DFT results

1. seleninyl difluoride (space group Ama2): r2SCAN net magnetization 0.0 μB/atom
2. Si3O4F4 (space group C2): r2SCAN net magnetization 0.0 μB/atom
3. ZrTaNbB4 (space group Imm2): PBE atomic volume 11 Å³/atom
4. LaPdO3 (space group Pnma): PBEsol+DMFT at 600 K, paramagnetic effective mass enhancement from dynamical mean-field theory 1.5, Sommerfeld constant per formula unit calculated within DMFT 5.9 mJ/(mol K²), largest instantaneous local magnetic moment along one axis from DMFT 1.18 μB, largest PM-state long-lived site magnetic moment along one axis calculated with DMFT 0.3 μB, DMFT bandgap Eg in the PM phase 0.0 eV
5. CaFe2O4 (space group Pnma): r2SCAN+U net magnetization 0.0 μB/atom
6. Cs2NiFeO4 (space group P222_1): r2SCAN+U enthalpy of formation -1.5 eV/atom
7. AuIn2 (space group I4/mcm): r2SCAN net magnetization 0.0 μB/atom
8. dibarium ferrite (space group P-6m2): r2SCAN largest site-resolved magnetic moment 3.79 μB, Js 0.00 T, energy of the lowest non-ferromagnetic order relative to the ferromagnetic state -331 meV per magnetic atom; vs measured: BaFeO2.5 (monoclinic vacancy-ordered perovskite, P21/c): ordered moment = 4.2 μB (for Fe, 300 K, neutron powder diffraction)
9. Li11Mn5SbO18 (space group Fdd2): r2SCAN+U (remark: the magnetic order is undecided) net magnetization 0.4 μB/atom
10. zinc carbodiimide (space group R-3m): r2SCAN+D4 enthalpy of formation -0.1 eV/atom
11. MnCrMoO6 (space group P4_2nm): r2SCAN theoretical band-gap energy 0.3 eV
12. FePdF6 (space group C2/c): r2SCAN+U maximal altermagnetic spin-splitting energy 0.28 eV, average AM spin splitting 0.095 eV